[MACE-MPA-0 (machine-learned potential)] Ga2AlN3 (P3m1), Si substituting for Ga (site 2 of 2), 1 in 8: substitution energy = -0.94 eV
[PBE] Cd2SSe (P-4m2), neutral Cd vacancy, 32-atom cell (remark: doubtful: the moment doesn't fit the electron count, so bands are partly filled on this k-mesh): net spin moment of the cell = 0.889 μB, largest spin moment on one atom = 0.144 μB
[PBEsol] Bi2Se2Te, sheet: calculated band gap = 1.01 eV
[PBE] monoclinic AlIn2N4Sc (Cm), (010) facet, t_film = 8.5 Å: calculated smallest direct gap = 1.163 eV
[PBE+D3(BJ)] Sb2Se3 (Pnma), sheet, 2 layers: ionization potential = 4.97 eV [expt.: Sb2Se3 (orthorhombic, Pbnm setting, Pnma): ionisation energy = 5.13 eV ((100) face, XPS valence band edge and secondary electron cut-off)]
[PBE] orthorhombic LiMg2NaO8V2 (Amm2): volume = 11.7 Å³/atom
[AM05] Ge2STe (Cm), Sb substituting for Ge (site 1 of 2), 1 in 18 (remark: doubtful: it includes the strain energy of another functional's geometry): substitution energy = 0.58 eV
[PET-OMat-S (machine-learned potential)] monoclinic Ge7Pd6Pt2Si (Cm): shear modulus (Hill average) = 45.88 GPa, Young's modulus (Hill average) = 123.1 GPa, highest zone-centre vibration of the computed cell = 342.9 cm⁻¹, energy of mixing from PtPd3Si4 and PtPd3Ge4 in the Cmc21 structure = 2.895 meV/atom, Poisson's ratio (Hill average) = 0.342, longitudinal speed of sound in a polycrystal = 4.403 km/s
[r²SCAN] Si4C3Ge (P-43m) (remark: doubtful): density of states within about 0.4 eV of the Fermi level = 0.090 states/eV per atom
[PBEsol] tetragonal AlCo2Ta (P4/mmm), (110) facet, t_film = 7.9 Å: work function = 4.57 eV
[SevenNet-l3i5 (machine-learned potential)] CdInGaSe4 (I-4): shear modulus (Hill average) = 15.51 GPa, Young's modulus (Hill average) = 39.64 GPa, elastic constant C11 = 41.79 GPa, elastic constant C12 = 23.22 GPa, elastic constant C13 = 23.60 GPa, elastic constant C33 = 43.45 GPa
[PBE] hexagonal MoN2Ru (P6_3/mmc), (11-20) facet, t_film = 4.3 Å: density of states within about 0.2 eV of the Fermi level = 0.813 states/eV per atom
[r²SCAN] ferroelectric sodium nitrite, (100) facet, t_film = 5.3 Å: ionization potential = 5.57 eV
[PBEsol] chalcopyrite MgSiN2 (I-42d), (110) surface, 6.5 Å film: electron affinity = 2.91 eV
[PBE] monoclinic Cd5S3Se2 (Cm), (010) facet, t_film = 8.5 Å: surface energy = 0.30 J/m2
[PBE+D2] orthorhombic AlBPSb (I2_12_12_1) (remark: doubtful: it includes the strain energy of another functional's geometry): formation energy = 0.03 eV/atom